At the PET-OMat-S (machine-learned potential) level, aluminium [Fm3̄m] shows a G_H of 26.71 GPa, a VRH Young's modulus of 71.72 GPa, a Poisson's ratio (Voigt–Reuss–Hill average) of 0.343, an aggregate compressional wave velocity V_P of 6.397 km s⁻¹, a transverse sound velocity v_t of the polycrystalline aggregate of 3.129 km s⁻¹ and a Debye temperature from elastic constants of 411.6 K. As measured, Al (Fm-3m) has a shear modulus of 26 GPa (typical value), a Young's modulus of 69 GPa (wire), a Poisson's ratio of 0.35 (293 K), a longitudinal speed of sound of 6.42 km/s (approximate), a transverse speed of sound of 3.13 km/s (fcc, resonant ultrasound spectroscopy) and a Debye temperature of 390 K (fcc, calorimetric).

According to GGA-PBEsol, zinc-blende gallium(III) phosphide has an average volume per atom of 20.1 A^3/atom. When GaP (F-43m) is measured, the volume is 20.24 Å³/atom (diffraction).

According to GGA-PBEsol, GaBPSb [P3m1] has a min. optical phonon freq. at Γ (imag. as negative) of 73.43 cm-1.

According to GGA-PBE, W₂TaMo [P4mm] (on the lattice of TiTaW2) has a D(E) averaged from about 0.2 eV below to about 0.2 eV above E_F of 0.432 states/eV per atom and an average Fermi velocity of 7.320 10⁵ m/s.